Computed values

[r²SCAN] rhombohedral Tb2Rh3Cu in R-3m, #166: volume = 17.2 Å³ per atom
[PBE] CeCoSi in P4/nmm: volume = 18.3 Å³ per atom
[r²SCAN] trigonal Ra3Dy4O9 in P3, #143: volume = 17.6 Å³ per atom
[r2SCAN+U] orthorhombic FeO in Pnma, #62: volume = 11.7 Å³ per atom [observed: FeO (R-3m): volume 10.05 Å³/atom (10 K, diffraction)]
[r2SCAN+rVV10] rhombohedral CsClO3 in R3m, #160: volume = 18.7 Å³ per atom [observed: volume 19.67 Å³/atom (298 K, diffraction)]
[r²SCAN] trigonal U3CS2 in P-3m1, #164: volume = 19.6 Å³ per atom
[r2SCAN+rVV10] BaCrF5 in C2/c: volume = 14.3 Å³ per atom
[r2SCAN+rVV10] rhombohedral SrBi2Te4 in R-3m, #166: volume = 36.3 Å³ per atom
[r2SCAN+rVV10] rhombohedral LuTeI in R3m, #160: volume = 36.4 Å³ per atom
[r2SCAN+rVV10] monoclinic Li3BN2 in C2/c, #15: volume = 9.2 Å³ per atom [observed: Li3BN2 (P42/mnm): volume 9.45 Å³/atom (diffraction)]
[r²SCAN] tetragonal Zn3H2Cl4 in P4_2/m, #84: volume = 23.6 Å³ per atom
[r2SCAN+U] K2Mo4O11 in Cc: volume = 12.3 Å³ per atom
[r²SCAN] Mg13Ni2Sn2 in Immm: volume = 20.9 Å³ per atom
[r2SCANh] orthorhombic CaCuO2Br in Cmmm, #65: volume = 17.7 Å³ per atom
[LDA] Ti4TaTc4 in I4mm: volume = 14.5 Å³ per atom
[r²SCAN] tetragonal LiCa2AuO4 in P4/mmm, #123: volume = 12.3 Å³ per atom
[PBE] trigonal Mg3Nb6O11 in P-3m1, #164: volume = 12.1 Å³ per atom [observed: volume 11.80 Å³/atom (diffraction)]
[r²SCAN] monoclinic LaBiCu2S4 in P2_1, #4: volume = 20.8 Å³ per atom
[HSE06] Hg2HfF6 in C2/m: volume = 18.8 Å³ per atom
[r²SCAN] Ba3SrNb2O9 in P63/m: volume = 16.5 Å³ per atom [observed: volume 16.36 Å³/atom (diffraction)]
[r2SCAN0] tetragonal RbLi4F5 in I-4, #82: volume = 11.7 Å³ per atom
[r²SCAN] triclinic CrVO3(AsO4) in P1, #1: volume = 12.3 Å³ per atom
[r²SCAN] monoclinic Li4NiFe3O8 in C2, #5: volume = 8.7 Å³ per atom
[r²SCAN] tetragonal Co5Be2B in I4/mmm, #139: volume = 8.9 Å³ per atom
[r²SCAN] tetragonal Li3LaO in P4/nmm, #129: volume = 23.2 Å³ per atom
[r²SCAN] monoclinic Tm2O3 in C2/m, #12: volume = 12.9 Å³ per atom [observed: Tm2O3 (Ia-3): volume 14.43 Å³/atom (diffraction)]
[r²SCAN] tetragonal Y3Tl2 in P4/mbm, #127: volume = 29.0 Å³ per atom
[r²SCAN] triclinic AgPtF6 in P-1, #2: volume = 13.6 Å³ per atom
[r2SCAN+rVV10] LiTlO in R-3m: volume = 15.2 Å³ per atom
[PBE] monoclinic LaGdAsTe in P2_1/m, #11: volume = 29.9 Å³ per atom
[PBE] ThCr2Si2-type SrCo2P2: volume = 16.6 Å³ per atom [observed: volume 16.71 Å³/atom (diffraction)]
[r2SCAN+U] triclinic RuVO2F6 in P1, #1: volume = 13.7 Å³ per atom